Computed values

DFT-PBE predicts that Ga₃AlBi₄ in R3m has a formation energy of 0.02 eV/atom.
SevenNet-l3i5 (machine-learned potential) gives Mn₃Co₂Ni in P4/mmm a bulk modulus of 79 GPa.
PET-OMat-S (machine-learned potential) gives VHf₂NbO₈ in Cmm2 a lowest optical phonon at the zone centre (negative if imaginary) of 63.03 cm⁻¹.
HSE06@PBE gives MgCdSSe in Pmm2 a calculated band gap of 2.41 eV.
DFT-PBEsol gives manganese disulfide in Pa3̄ (NM calculation) a lattice constant a of 5.418 Å, a density of 4.973 g/cm³ and a mean distance to the nearest neighbour of 2.251 Å. Experimentally, MnS2 (pyrite, Pa-3) has a density of 3.4835 g/cm³ (293 K, X-ray lattice constant).
DFT-r2SCAN gives MgPbF6 in P4/mmm (at 3 GPa) a change in volume of -4.121 %.
DFT-PBEsol gives TiV₂NbS₈ in Cmm2 a calculated band gap of 0.00 eV.
RPBE gives beta′-ZnAg in Pm-3m a bulk modulus of 77 GPa.
PBE0@PBE gives wurtzite magnesium sulfide ((0001) in-plane biaxial strain of -0.8%) a calculated smallest direct gap of 5.295 eV.
DFT-PBEsol gives GeZr₂O₆ in I4/mmm a formation energy of -2.63 eV/atom.
DFT-PBEsol gives Ga₄P₂AsSb in R3m (remark: without LO-TO splitting) a highest zone-center phonon of 355 cm-1.
DFT-PBE gives CdZnO₂ in R3m ((112̄0) in-plane biaxial strain of -0.5%) a lattice constant a of 3.420 Å, a lattice constant c of 17.14 Å, a density of 5.988 g/cm³, a mean distance to the nearest neighbour of 2.045 Å, a shortest distance from Cd to its first shell of neighbours of 2.188 Å and a longest distance from Cd to its first shell of neighbours of 2.223 Å.
PW91 gives ScInO₃ in R3c an electron effective mass of 0.39 m_e.
DFT-HSE06 predicts that In₃PAs₂ in C222 has a calculated band gap of 0.70 eV. When In3PAs2 (alloy, F-43m) is measured, the band gap is 0.7 eV (0 K, transmission edge and photoluminescence).
DFT-PBE predicts that Na₂InCrO₄ in C2/m ((001) in-plane biaxial strain of +0.75%) has a lattice constant a of 11.10 Å, a lattice constant b of 3.175 Å, a lattice constant c of 5.468 Å, a density of 4.838 g/cm³, a mean distance to the nearest neighbour of 2.159 Å and a shortest distance from Cr to its first shell of neighbours of 2.061 Å.
DFT-PBEsol predicts that ScSn₂NbO₆ in P4/mmm has a lowest optical phonon at the zone centre (negative if imaginary) of -222.5 cm⁻¹.